DFT results

With TPSSh, we obtain for I<sub>2</sub>OTh (space group R3m) a theoretical largest gap near E<sub>F</sub> of 2.125 eV and a theoretical HOMO-LUMO gap of 2.125 eV.
With r²SCAN, we obtain for BFeTa(10-10) (space group P-62m) (20.5 Å thick film) a theoretical energy gap of 0.00 eV.
Calculations on Sb substituting for Si in Cu2CdSiSe2Te2 (space group C2) (1 in 5) with r²SCAN (remark: doubtful: the moment doesn't fit the electron count, so bands are partly filled on this k-mesh) yield a net spin magnetic moment per cell of 0.500 μ_B and a largest atomic spin magnetic moment of 0.075 μ_B.
Calculations on rhombohedral moly disulfide with LDA yield a theoretical largest gap near E<sub>F</sub> of 0.687 eV and a theoretical HOMO-LUMO gap of 0.687 eV.
With r²SCAN, we obtain for the neutral Cd vacancy (V<sub>Cd</sub>) (next to 1 Se and 3 Te) in Cd<sub>4</sub>Se<sub>2</sub>Te<sub>5</sub>Zn<sub>3</sub> (space group R3m) (42-atom supercell, elemental reference states) an E<sub>f</sub> of 2.56 eV.
With r²SCAN, we obtain for a neutral Au vacancy in CaAuCuGe2 (space group I-4m2) (25-atom cell) an average outward breathing displacement of the defect's nearest neighbours of -0.221 Å and a max. displacement of host atoms of 0.223 Å.
With HSE06, we obtain for Si substituting for As in Ca4AsS2Cl (space group I4/mmm) (1 in 4) a theoretical HOMO-LUMO gap of 0.777 eV, a net spin magnetic moment per cell of 1 μ_B and a largest atomic spin magnetic moment of 0.442 μ_B.
With r²SCAN+D3(BJ), we obtain for In<sub>2</sub>Pd(111) (space group Fm-3m) (18.3 Å thick film) a vacuum work function of 4.10 eV.
Calculations on Ge<sub>3</sub>LaNi (space group I4mm) with TM yield a near-Fermi-level density of states (DOS, window half-width ≈ 0.4 eV) of 0.278 states/eV per atom.
With HSEsol, we obtain for a slab cut parallel to the (010) plane of CuRh<sub>3</sub>Zn<sub>2</sub> (≈13-Å-thick layer, film plane {110} in the underlying cubic frame) a near-Fermi-level density of states (DOS, window half-width ≈ 0.2 eV) of 0.573 states/eV per atom.
With HSE12, we obtain for the (100) surface of Mo3CoNi2Si3 (space group Imm2) (5.5 Å film) a near-Fermi-level density of states (DOS, window half-width ≈ 0.2 eV) of 0.443 states/eV per atom.
With HSE06, we obtain for Sr3ZnIn (space group Cmcm) a near-Fermi-level density of states (DOS, window half-width ≈ 0.2 eV) of 0.522 states/eV per atom.
Calculations on a neutral Ga-on-Y antisite defect (Ga<sub>Y</sub>) in Al<sub>3</sub>Cu<sub>4</sub>GaY<sub>2</sub> (space group P-4m2) (30-atom supercell, elemental reference states) with PET-OMAD-S (machine-learned potential) yield an E<sub>f</sub> of 2.97 eV.
With HSE06, we obtain for the (001) facet of CaO<sub>2</sub> (calcium dioxide) (space group Immm) (6.8 Å thick film) an ionization potential of 4.60 eV.
Calculations on Rh substituting for Te (Rh<sub>Te</sub>) in β-tellurium(VI) oxide (substitution level 1/8) with HISS yield a theoretical largest gap near E<sub>F</sub> of 1.769 eV, a theoretical HOMO-LUMO gap of 1.769 eV, a net spin magnetic moment per cell of 3 μ_B and a largest atomic spin magnetic moment of 1.275 μ_B. When undoped TeO3 (VF3-type rhombohedral (phase I, beta-TeO3), R-3c) is measured, the band gap is 3.25 eV (powder).
With HISS+SOC, we obtain for Ga<sub>2</sub>In<sub>6</sub>O<sub>8</sub>Pt (space group Fm-3m) a bulk modulus K of 159 GPa.
Calculations on K substituting for La (K<sub>La</sub>) (site 1 of 2) in La<sub>6</sub>Sb<sub>5</sub>Se (space group C2/m) (substitution level 1/18) with HSE06 yield a substitutional energy of 2.51 eV.
With PBEsol, we obtain for Sb substituting for Se (site 2 of 2) in a sheet of Mo4S5Se2Te (1 in 8) (remark: doubtful) a CBM depth below vacuum of 5.02 eV.
Calculations on the neutral Ge vacancy (V<sub>Ge</sub>) (site 3 of 3) in Ge<sub>5</sub>Ni<sub>2</sub>Pt<sub>3</sub>Ti<sub>5</sub> (space group C2) (30-atom supercell) with r²SCAN+rVV10 yield a net spin magnetic moment per cell of 2 μ_B and a largest atomic spin magnetic moment of 0.382 μ_B.
With PET-OMat-S (machine-learned potential), we obtain for CdPbSn<sub>2</sub>Te<sub>4</sub> (space group Imma) a ΔE<sub>f</sub> of -0.32 eV atom⁻¹.
Calculations on Cl substituting for I (Cl<sub>I</sub>) (6-fold site) in AgHgIS (space group Pmma) (substitution level 1/8) with r²SCAN yield a length of lattice vector a of 10.02 Å, a lattice parameter b of 4.644 Å, a cell parameter along the c axis of 10.10 Å, an average distance from the dopant site to its 6 nearest neighbors of 3.190 Å and a change in average atomic volume of -1.588 %.
With GAM, we obtain for BiKSeTe(11-20) (space group R3m) (6.6 Å thick film) a CBM depth below vacuum of 3.40 eV.
Calculations on NbNi<sub>8</sub>(100) (space group I4/mmm) (7.5 Å thick film) with HSE06 yield a theoretical energy gap of 0.00 eV.
With rVV10, we obtain for S substituting for Br (site 1 of 3) in ZrIBr2 (space group Amm2) (1 in 16) a near-Fermi-level density of states (DOS, window half-width ≈ 0.4 eV) of 0.422 states/eV per atom.
With HSE06, we obtain for Li substituting for Cu (Li<sub>Cu</sub>) in AgCuIn<sub>4</sub> (space group Fmmm) (substitution level 1/4) a near-Fermi-level density of states (DOS, window half-width ≈ 0.4 eV) of 0.315 states/eV per atom.
Calculations on AlGaLi<sub>2</sub>SeTe<sub>3</sub> (space group P1) with AM05 (remark: doubtful) yield a CBM effective mass of 0.56 mₑ.
Calculations on the neutral Ba vacancy (V<sub>Ba</sub>) in BaSe<sub>4</sub>SrTi (space group P2<sub>1</sub>/m) (28-atom supercell) with PBEsol yield a theoretical largest gap near E<sub>F</sub> of 1.567 eV and a theoretical HOMO-LUMO gap of 0.000 eV.
With r²SCAN-L, we obtain for Pt substituting for Ni (11-fold site) in Ni5Si2 (space group P2/m) (1 in 20) a near-Fermi-level density of states (DOS, window half-width ≈ 0.4 eV) of 0.601 states/eV per atom.
Calculations on FeO<sub>3</sub>Zn (space group R-3) with PBEsol yield a near-Fermi-level density of states (DOS, window half-width ≈ 0.4 eV) of 0.521 states/eV per atom, a near-E<sub>F</sub> spin polarization of -97.56 % and a largest atomic spin magnetic moment of 1.597 μ_B.
With PBEsol, we obtain for a slab cut parallel to the (010) plane of Mo<sub>2</sub>RhTa<sub>3</sub> (~13 Å thick ({110} of the parent cubic lattice), outermost Mo replaced by Cr) an average nearest-neighbor distance ⟨d<sub>NN</sub>⟩ of 2.650 Å, a geometric thickness (center to center of the outermost atoms) of 10.98 Å and a nearest-neighbor distance between a substituted site and the rest of the film of 2.540 Å.
Calculations on CoHf<sub>4</sub>Zn (space group P4/mmm) with PBEsol yield a volume of 18.0 Å³ per atom.
Calculations on a neutral Al vacancy (5-fold site) in SrAgAl6 (space group P4/mmm) (32-atom cell, from the pure elements) with vdW-DF2 (remark: doubtful: it includes the strain energy of another functional's geometry) yield an E<sub>f</sub> of 0.78 eV.